Simulation summary

According to r²SCAN, Ti3MoC4 (space group R-3m) has a formation energy of -0.75 eV per atom. According to r2SCAN+rVV10, CsNbF6 (space group No. 148) has a density of 4.12 g/cm³, an energy above competing phases of -39 meV/atom and a cohesive energy of 5.06 eV/atom. According to r²SCAN, PbBrCl (space group R-3m) has a volume of 31.2 Å³ per atom. At the r²SCAN level, D022 TaAl3 shows a phonon-limited resistivity at 300 K along the best direction in r2SCAN of 23.06 μΩ cm. At the r²SCAN level, Tl2Pd3AuSe6 (space group No. 164) shows a phonon-limited resistivity at 300 K along the best direction of 504.20 μΩ cm. At the PBEsol level, Ba4SnW2O12 (space group No. 166) shows a calculated band gap of 3.29 eV. At the r²SCAN level, Heusler Ru2FeSn shows a largest atomic moment of 3.35 μB, a magnetisation of 0.86 T, a size of the spin polarisation at Fermi level of 8 % and a lead of parallel spins over the best other order of 45 meV per magnetic atom. Experimentally, Ru2FeSn (Fm-3m) has an ordered moment of 3.16 μB (for Fe, at 15 K, by neutron diffraction, on a powder) and a saturation moment per atom of 0.825 μB (Heusler, 77 K, in a field of 7 kOe). According to r2SCAN+D4, NbOCl3 (space group P-421m) (remark: without LO-TO splitting) has a highest zone-center phonon frequency of 662 cm⁻¹. At the DD-r2SCANH with spin-orbit coupling level, PbSnF6 (space group No. 148) shows an excess of the least direct gap over the band gap by DD-r2SCANH of 0.41 eV. According to r2SCAN+rVV10, BiMgSe2I (space group C2/m) has a net magnetic moment of 0.00 μB per atom. According to DD-r2SCANH, CaAlSiN3 (space group Cc) has an excess of the least direct gap over the band gap by DD-r2SCANH of 0.03 eV. At the r²SCAN level, MgGa2Ge2O8 (space group P-3) shows a hole mass in the heaviest direction of 40.06 mₑ, a holes' distance to the next band at their edge of 0.50 eV, an electrons' least distance to the next band, among the states near their edge of 2.40 eV, a holes' least distance to the next band, among the states near their edge of 0.19 eV, a distance from the electrons' edge to the other spin's of 0.00 eV and a distance from the holes' edge to the other spin's of 0.00 eV.